Simulation summary

Compound  Space group  Case  Method  Remark  IP [eV]  experiment
norsethite BaMgC2O6  R-3m, rhombohedral  (11-20) surface plane, 10.2 Å film  r2SCAN  -  6.8  -
rutile TiO2  -  (001) surface plane, 8.8 Å film  PBE  -  6.3  ionisation energy 7.57 eV (single crystal, (001) face, UPS work function plus XPS valence-band edge)
3C-SiC  F-43m, cubic  (110) surface plane, 15.4 Å film, hydrogen-capped  r2SCAN  -  5.3  -
WSSe  -  sheet  r2SCAN  doubtful  5.3  -
matlockite-type BaFI  P4/nmm  (100) surface, 13.8 Å film  RPBE  -  5.1  -
AgTlSe  Pnma  (010) surface, 6.9 Å film  LDA  -  4.9  -
GeSSe  P3m1  sheet, 2 layers  r²SCAN+D3(BJ)  doubtful  6.3  -
NbP  I4_1md, tetragonal  (110) surface plane, 8.2 Å film  r2SCAN  -  3.9  -